First-principles data

formula	space group	case	lab value	theory	calculated minimum direct energy gap [eV]
gold silver iodide AuAgI<sub>2</sub>	R3m	-	-	MS2	0.408
1T-HfSe<sub>2</sub>	P-3m1	2D form, 2 layers	bulk HfSe2 (1T, P-3m1): smallest direct gap 2.02 eV (reflectivity)	MS2	1.581
ZrSiC2	P63mc	(10-10) surface, 5.7 Å film	-	r2SCAN meta-GGA	0.540
MgZnO2	Pmn21	(100) surface, 9.9 Å film	MgZnO2 (alloy, P63mc): band gap 4.5 eV (film)	PBE+D3	2.052
Al<sub>2</sub>AsBi	R3m	-	-	HSE06 hybrid DFT	0.409
hexagonal LaCl<sub>3</sub>(0001) slab	-	8.7 Å film	bulk LaCl3 (P63/m): band gap 7.0 eV	HSE06@PBE	6.557
strontium tin nitride SrSnN<sub>2</sub>	P4/nmm	(100) facet, 6.0 Å film	-	HSE03	0.260
alpha-quartz GeO<sub>2</sub>(0001) slab	-	9.4 Å film	bulk GeO2 (hexagonal, quartz type, P3121): band gap 6.6 eV	HSE06@PBE	4.925